Calculated properties

We ran r²SCAN on MgTiF6 (R-3, #148) and found that its net magnetic moment is 0.00 μB per atom.

When BaCo2O3 (Imm2, #44) is calculated with r2SCAN+U, the net magnetic moment is 0.00 μB per atom.

We ran r²SCAN on Mn2TiGa (Fm-3m, #225) and found that its net magnetic moment is 1.20 μB per atom.

We ran r²SCAN on LiMn8Ge3 (Cmcm, #63) and found that its net magnetic moment is 1.11 μB per atom.

When Pb7Te2Cl10 (Pm, #6) is calculated with GGA-PBE, the net magnetic moment is 0.00 μB per atom.

When Ti2Cd (I4/mmm, #139) is calculated with r²SCAN, the net magnetic moment is 0.00 μB per atom.

When Cs2AgPtCl5 (P4/mmm, #123) is calculated with DFT-LDA, the net magnetic moment is 0.00 μB per atom.

When Cu3AsSe4 (I-42m) is calculated with HSE, the net magnetic moment is 0.00 μB per atom.

When Cs2BaBr4 (Cc) is calculated with r2SCAN+rVV10, the net magnetic moment is 0.00 μB per atom.

We ran r2SCAN+rVV10 on NpOCl4 (I4/m, #87) and found that its net magnetic moment is 0.00 μB per atom.

When BaCu2S2 (P-3m1, #164) is calculated with r2SCAN+rVV10, the net magnetic moment is 0.00 μB per atom.

When LuPa2Sc2Pt5 (P2_1/m, #11) is calculated with r²SCAN, the net magnetic moment is 0.00 μB per atom.

When Fe2As2O7 (P1) is calculated with r²SCAN, the net magnetic moment is 0.00 μB per atom.

We ran r2SCAN+rVV10 on Cs2LuInCl6 (R-3, #148) and found that its net magnetic moment is 0.00 μB per atom.

When CsRb2KS4 (P31m) is calculated with r2SCAN+rVV10, the net magnetic moment is 0.00 μB per atom.

When AgNbO3 (R3c, #161) is calculated with r2SCANh, the net magnetic moment is 0.00 μB per atom.

When HoB2 (P6/mmm) is calculated with GGA-PBE (remark: 4f moments left out), the net magnetic moment is 0.00 μB per atom. When HoB2 (P6/mmm) is measured, the saturation moment per atom is 3.003 μB (single crystal, 2 K, SQUID magnetization at 5 T along the easy axis).

We ran r²SCAN on GdRuSi2 (P2_1/m, #11) and found that its net magnetic moment is 0.00 μB per atom.

When Ca2LuRuO6 (P1, #1) is calculated with r²SCAN, the net magnetic moment is 0.00 μB per atom.

When D4 AgSbTe2 is calculated with GGA-PBE, the net magnetic moment is 0.00 μB per atom.

When CsSrHgSb (F-43m, #216) is calculated with r2SCAN+rVV10, the net magnetic moment is 0.00 μB per atom.

When MgCoO2 (C2/c) is calculated with r2SCAN+U, the net magnetic moment is 0.00 μB per atom.

When Sr2Bi (I4/mmm, #139) is calculated with GGA-PBE, the net magnetic moment is 0.00 μB per atom.

When LaMnNi3Pd (P6_3/mmc, #194) is calculated with r²SCAN, the net magnetic moment is 0.85 μB per atom.